DFT results

| Formula | Symmetry | Functional | Cell volume per atom [Å3/atom] | expt. |
|---|---|---|---|---|
| SiTe2 | I-42d, #122 | r2SCAN | 69.0 | - |
| Zr4NbHgCdTlB8 | P3m1 | PBEsol | 13.0 | - |
| Mn2Ga2Se5 | P-3m1, #164 | r2SCAN+rVV10 | 22.9 | - |
| PtCdZn2 | I4/mmm | r2SCAN | 15.5 | - |
| Na2SrGeSb2(PO4)6 | R3, #146 | r2SCAN | 12.8 | - |
| Ag2HgGeTe4 | I-4, #82 | r2SCAN+rVV10 | 31.7 | - |
| Ga16Al15Si2As31 | R3m | r2SCANh | 22.7 | - |
| S2O5 | P1, #1 | HSEsol | 16.0 | - |
| TiMo2 | Cmmm | r2SCAN | 15.6 | - |
| TaVSiO7 | P213, #198 | r2SCAN | 15.6 | - |
| Ni6GeSi2 | P-62m | r2SCAN | 11.0 | - |
| h-BN | P63/mmc, #194 | r2SCAN+D4 | 8.9 | volume 9.04 Å³/atom (diffraction) |
| OsSbP | Pmn21, #31 | r2SCAN | 18.1 | - |
| SnBi | P63/mmc | r2SCAN+rVV10 | 37.2 | - |
| chalcopyrite MgSiP2 | I-42d, #122 | r2SCAN | 20.9 | volume 20.65 Å³/atom (diffraction) |
| WBSe3 | R3m, #160 | rev-vdW-DF2 | 18.8 | - |
| Ba2Nb4O7 | P4/mmm | r2SCAN | 14.6 | - |
| Mg3ZnInGa7Te16 | P-4, #81 | r2SCAN | 32.7 | - |
| Gd2B4O9 | P-1 | r2SCAN | 9.4 | - |
| Mo2Zn3Ge | P4132, #213 | r2SCAN | 14.0 | - |
| Ga2TaSbO8 | Imm2, #44 | r2SCAN | 10.9 | - |
| Ta2Ru4SnGe | P-3m1, #164 | r2SCAN | 16.3 | - |
| Ba3FeMo2O12 | C2/c, #15 | r2SCAN | 16.4 | - |
| LaB3N | I4/mmm, #139 | r2SCAN | 11.9 | - |
| Hf16Ag8SiTe7 | P4mm, #99 | r2SCAN | 22.5 | - |
| LaGeO2N | C2/c | r2SCAN+rVV10 | 15.5 | - |
| Sc2In2Zr2N3 | P-3m1 | r2SCAN | 15.5 | - |
| YCuO3 | P63/mmc, #194 | r2SCAN+U | 12.2 | - |
| Mg2ZnTe3O12 | P-31m, #162 | HSE06 | 11.5 | - |
| Ca15Ti15Tc2O48 | P1, #1 | r2SCAN | 11.2 | - |
| Nb5Se8 | P63/mmc, #194 | r2SCAN+rVV10 | 21.1 | - |
| ScAl | Pm-3m, #221 | r2SCAN | 19.2 | - |